Computed values

formula & space group & case & functional & result & expt. \\
\hline
GaAl2BN4 & Cm & - & DFT-LDA & electron band mass 0.41 m_0 & - \\
TiSiO₄ & P6̄m2 & -0.5% uniaxial strain along [11-20] & DFT-LDA & energy difference ΔE with respect to the unstrained lattice 0.117 meV per atom; tension-positive uniaxial stress -0.375 GPa & - \\
GaP & R-3m & +2.4% biaxial strain in the (0001) plane & DFT (r2SCAN) & atomic volume 21.2 Å^3/atom & unstrained GaP (F-43m): volume = 20.24 Å³/atom (diffraction) \\
Na2Si2O5 & P4/mmm & - & DFT (PBE) & calculated smallest direct gap 2.629 eV & - \\
SnGeSe₂ & Pmc2₁ & - & rev-vdW-DF2 & longest center-to-vertex distance in the Sn coordination polyhedron 2.840 Å & - \\
Ac3Si & P63/mmc & - & DFT (r2SCAN) & calculated band-gap energy 0.00 eV & - \\
TaHfWC₃ & I4mm & - & PET-OMat-S (machine-learned potential) & atomic volume 11.3 Å^3/atom & - \\
Cd₂ZnSe₃ & P3m1 & +1.5% biaxial strain in the (11-20) plane, other dimensions held & PET-OMAD-S (machine-learned potential) & energy difference ΔE with respect to the unstrained lattice 4.432 meV per atom; average in-plane normal stress (+ tensile, − compressive) 1.748 GPa & - \\
ZrSnS₄ & - & 2D sheet & DFT (PBE) & electron affinity 6.33 eV & - \\
Hg₂Mg₄Se₅Te & P3m1 & - & SevenNet-l3i5 (machine-learned potential) & arithmetic mean of the Voigt and Reuss shear moduli 14.24 GPa; Hill-averaged Young's modulus 38.28 GPa; elastic constant C11 61.89 GPa; elastic constant C12 34.64 GPa; elastic constant C13 27.75 GPa; elastic constant C33 64.24 GPa & - \\
Y₂Fe₂O₃S₃ & P4̄m2 & - & DFT (PBEsol) & net magnetization 0.40 μB per atom & - \\
Gd₂Fe₁₂Co₃Al₂ & R3̄m & - & PBE+U & net magnetization 0.81 μB per atom & - \\